* La2NiO4 (#69): PBEsol a-axis lattice constant 5.408 Å, unit cell dimension b 5.412 Å, length of lattice vector c 12.41 Å, ρ_calc 7.322 g/cc, mean nearest-neighbour (NN) spacing 2.111 Å, minimum first-shell coordination distance d_min of Ni 1.913 Å [observed: density = 7.02 g/cm³ (powder, 298 K, from literature cell parameters, X-ray density)]
* BiSbTe2 (#156): PBE+D3(BJ) a-axis lattice constant 4.363 Å, length of lattice vector c 23.58 Å, ρ_calc 7.507 g/cc, mean nearest-neighbour (NN) spacing 3.059 Å, minimum first-shell coordination distance d_min of Te 3.015 Å, longest Te–X distance (X = first-shell neighbor) 3.415 Å
* silicon(IV) oxide (SiO2) (#139): r2SCAN a-axis lattice constant 8.941 Å, length of lattice vector c 5.233 Å, ρ_calc 1.908 g/cc, mean nearest-neighbour (NN) spacing 1.603 Å [observed: SiO2 (amorphous, fused quartz): density = 2.2 g/cm³ (298 K)]
* NaLaSn2O6 (#123), under 12 GPa pressure: PBE a-axis lattice constant 3.969 Å, length of lattice vector c 8.078 Å, ρ_calc 6.463 g/cc, mean nearest-neighbour (NN) spacing 2.147 Å, shortest interatomic distance involving Sn 1.966 Å
* Cr2AsP7 (#9): PBE a-axis lattice constant 5.231 Å, unit cell dimension b 10.87 Å, length of lattice vector c 11.14 Å, β angle of the conventional unit cell 94.60 deg
* pyrochlore In2Mn2O7, FM: PBEsol a-axis lattice constant 9.713 Å, ρ_calc 6.546 g/cc, mean nearest-neighbour (NN) spacing 1.943 Å [observed: In2Mn2O7 (Fd-3m): a = 9.708 Å]
* WMo2GeSi5 (Cm), -2.4% uniaxial strain along [010]: r2SCAN a-axis lattice constant 12.10 Å, unit cell dimension b 4.456 Å, length of lattice vector c 4.567 Å, ρ_calc 8.084 g/cc, mean nearest-neighbour (NN) spacing 2.578 Å, minimum first-shell coordination distance d_min of Ge 2.606 Å
* InNbC2 (P63mc), -1.5% biaxial strain in the (0001) plane: PBEsol a-axis lattice constant 3.509 Å, length of lattice vector c 11.13 Å, ρ_calc 6.482 g/cc, mean nearest-neighbour (NN) spacing 2.041 Å, minimum first-shell coordination distance d_min of In 2.175 Å, longest In–X distance (X = first-shell neighbor) 2.288 Å
* BiSb3S3Te3 (#160), uniaxial strain ∥ [100]: -1%: PBE+D3(BJ) a-axis lattice constant 4.088 Å, length of lattice vector c 57.13 Å, ρ_calc 6.305 g/cc, mean nearest-neighbour (NN) spacing 2.839 Å, minimum first-shell coordination distance d_min of Bi 2.740 Å, longest Bi–X distance (X = first-shell neighbor) 2.745 Å
* LaSO (#64): PBEsol a-axis lattice constant 13.16 Å, unit cell dimension b 5.869 Å, length of lattice vector c 5.865 Å, ρ_calc 5.483 g/cc, mean nearest-neighbour (NN) spacing 2.282 Å, minimum first-shell coordination distance d_min of La 2.369 Å [observed: a = 13.215, b = 5.943, c = 5.938 Å (diffraction, on the paper's own axes)]
* fluorite-type nickel disilicide: PBEsol a-axis lattice constant 5.390 Å, ρ_calc 4.873 g/cc, mean nearest-neighbour (NN) spacing 2.334 Å [observed: a = 5.406 Å (cubic Fm-3m, diffraction), density = 4.83 g/cm³ (cubic, 298 K)]
* Hf2ZrNbO8 (#25): PBEsol a-axis lattice constant 3.561 Å, unit cell dimension b 3.561 Å, length of lattice vector c 10.19 Å, ρ_calc 8.598 g/cc, mean nearest-neighbour (NN) spacing 2.063 Å
* Al5InN4As2 (#8), uniaxial strain ∥ [001]: -1.2%: PBEsol a-axis lattice constant 12.85 Å, unit cell dimension b 3.457 Å, length of lattice vector c 8.109 Å, ρ_calc 4.322 g/cc, mean nearest-neighbour (NN) spacing 2.025 Å, minimum first-shell coordination distance d_min of In 2.132 Å
* Hf4TiSnS12, isolated sheet: PBEsol a-axis lattice constant 7.162 Å, unit cell dimension b 9.427 Å, mean nearest-neighbour (NN) spacing 2.492 Å, distance between the outermost atomic planes 2.952 Å
* Ba2PtAuAs2 (#187), under biaxial strain of -1.5% in the (11-20) plane: PBE a-axis lattice constant 4.422 Å, length of lattice vector c 9.373 Å, ρ_calc 8.432 g/cc, mean nearest-neighbour (NN) spacing 2.831 Å, minimum first-shell coordination distance d_min of Pt 2.550 Å, longest Pt–X distance (X = first-shell neighbor) 2.580 Å
* Cd3In2SiO8 (#8): LDA a-axis lattice constant 17.86 Å, unit cell dimension b 3.168 Å, length of lattice vector c 6.342 Å, ρ_calc 6.769 g/cc, mean nearest-neighbour (NN) spacing 2.003 Å, β angle of the conventional unit cell 98.71 deg
* Eu2RhSi3 (P6/mmm): PBE+U a-axis lattice constant 8.277 Å, length of lattice vector c 4.459 Å
* WMo3Se3Te5 (#6), under biaxial strain of -1.5% in the (001) plane: r2SCAN+D3(BJ) a-axis lattice constant 5.998 Å, unit cell dimension b 3.364 Å, length of lattice vector c 13.96 Å, ρ_calc 7.936 g/cc, mean nearest-neighbour (NN) spacing 2.645 Å, minimum first-shell coordination distance d_min of Mo 2.595 Å
* sphene (calcium titanosilicate) (#15), under biaxial strain of +3% in the (100) plane: PBEsol a-axis lattice constant 6.551 Å, unit cell dimension b 8.963 Å, length of lattice vector c 7.264 Å, ρ_calc 3.365 g/cc, mean nearest-neighbour (NN) spacing 1.806 Å, minimum first-shell coordination distance d_min of O 1.656 Å [observed: unstrained CaTiSiO5 (titanite, C2/c): density = 3.5 g/cm³]
* Zn3S2Se (#156), under 1.5 GPa pressure: PBEsol a-axis lattice constant 3.829 Å, length of lattice vector c 9.390 Å, ρ_calc 4.724 g/cc, mean nearest-neighbour (NN) spacing 2.323 Å, minimum first-shell coordination distance d_min of S 2.299 Å, longest S–X distance (X = first-shell neighbor) 2.328 Å
* TaWSe2Te2 (#187), under biaxial strain of +1.5% in the (0001) plane: PBE+D3(BJ) a-axis lattice constant 3.446 Å, length of lattice vector c 13.32 Å, ρ_calc 9.435 g/cc, mean nearest-neighbour (NN) spacing 2.672 Å, minimum first-shell coordination distance d_min of Te 2.773 Å, longest Te–X distance (X = first-shell neighbor) 2.773 Å
* Ta2NbW2C5 (#166), under 2.5 GPa pressure: PBEsol a-axis lattice constant 3.105 Å, length of lattice vector c 38.08 Å, ρ_calc 13.83 g/cc, mean nearest-neighbour (NN) spacing 2.183 Å, minimum first-shell coordination distance d_min of Nb 2.222 Å, longest Nb–X distance (X = first-shell neighbor) 2.222 Å
* Sn3Si (#156): PBE a-axis lattice constant 4.469 Å, length of lattice vector c 7.393 Å, ρ_calc 4.989 g/cc, mean nearest-neighbour (NN) spacing 2.694 Å
* Ni5S8 (#12), under biaxial strain of -2% in the (001) plane: PBE a-axis lattice constant 9.921 Å, unit cell dimension b 6.644 Å, length of lattice vector c 7.711 Å, ρ_calc 4.646 g/cc, mean nearest-neighbour (NN) spacing 2.256 Å, minimum first-shell coordination distance d_min of Ni 2.228 Å